At the DFT-r2SCAN level, AlGaTe3 (#9) (remark: doubtful) shows an ε(0) of 10.6.

At the DFT-PBEsol level, ZrPtGe (#216) shows an ε(0) of 20.8.

According to DFT-PBEsol, aluminum monophosphide (#136) has an ε(0) of 10.3. Experimentally, AlP (F-43m) has a static permittivity of 9.8 (compilation).

At the DFT-PBEsol level, Ag2NbAsO6 (#2) shows an ε(0) of 14.3.

According to DFT-PBEsol, K2SnSe3 (P-1) (-1.5% biaxial strain in the (001) plane, other dimensions held) has an ε(0) of 8.7.

According to DFT-PBEsol, barium indium oxide (#12) has an ε(0) of 16.5.

According to DFT-PBEsol, ordered BeSn0.5Si0.5P2 (#82) ((001) biaxial strain, ε = +2%) (remark: doubtful) has an ε(0) of 12.4.

At the DFT-r2SCAN level, YLiSTe (#166) shows an ε(0) of 12.9.

At the DFT-PBEsol level, LiScC (#216) (remark: doubtful) shows an ε(0) of 18.7.

At the DFT-PBEsol level, thortveitite-type scandium pyrosilicate (+1% strain applied along the [001] axis) shows an ε(0) of 10.5.

At the DFT-r2SCAN level, Ba2YAuO6 (Fm-3m) shows an ε(0) of 18.6.

At the DFT-PBEsol level, Ca2BiSbO6 (#148) shows an ε(0) of 22.7.

According to DFT-PBEsol, 2H delafossite silver aluminium oxide (+3% strain applied along the [0001] axis) has an ε(0) of 11.0.

According to DFT-PBEsol, MgLaCuP2 (#156) ((11-20) biaxial strain, ε = -2.4%) (remark: doubtful) has an ε(0) of 20.9.

According to r²SCAN+D3(BJ)-ATM, LaScAg2F8 (#139) has an ε(0) of 10.9.

According to DFT-PBEsol, Mg4SSe3 (Pm-3m) (-0.5% uniaxial strain along [001]) has an ε(0) of 19.2.

At the DFT-r2SCAN level, InGa2P3 (Cmc21) (-2.4% biaxial strain in the (100) plane) shows an ε(0) of 11.4.

At the DFT-PBEsol level, strontium pyroantimonate (#74) ((001) biaxial strain, ε = -0.8%) shows an ε(0) of 14.9.

According to DFT-r2SCAN, K2H6PbO6 (#148) has an ε(0) of 7.3.

At the DFT-PBEsol level, TiAuAl (#216) (remark: doubtful) shows an ε(0) of 29.3.

According to DFT-PBEsol, K2MgBr2I2 (#139) has an ε(0) of 9.8.

According to r²SCAN+D3(BJ), yttrium monoaluminate (#74) (-3% strain applied along the [100] axis) has an ε(0) of 17.9. In experiments on unstrained YAlO3 (Pnma), the static permittivity is 15.7 (at 10 GHz).

According to DFT-PBEsol, CaZn7O8 (P3m1) (+2.25% biaxial strain in the (10-10) plane) (remark: doubtful) has an ε(0) of 10.3.

According to DFT-PBEsol, lithium metastannate (#65) has an ε(0) of 11.7.

At the DFT-PBEsol level, Fr2RbH3 (I4/mmm) (-1% biaxial strain in the (100) plane) shows an ε(0) of 11.4.

At the DFT-PBEsol level, YScO2S (P4mm) shows an ε(0) of 13.7.

At the r²SCAN+D3(BJ) level, Rb4SeTe (R-3m) shows an ε(0) of 5.5.

According to DFT-r2SCAN, Cs2HgGeSe4 (I-42m) (-3.6% uniaxial strain along [110]) has an ε(0) of 9.6.

According to DFT-PBEsol, K2PtSe2 (#71) has an ε(0) of 10.2.

According to DFT-r2SCAN, Ac2O2Se (#164) has an ε(0) of 14.2.

According to DFT-r2SCAN, Ti2Pt2GeSi (R3m) (-2% biaxial strain in the (0001) plane) has an ε(0) of 21.6.

According to DFT-PBEsol, coesite (SiO2) (C2/c) (+1.2% biaxial strain in the (100) plane) has an ε(0) of 5.3. Experimentally, unstrained SiO2 (amorphous, fused silica) has a static permittivity of 3.78.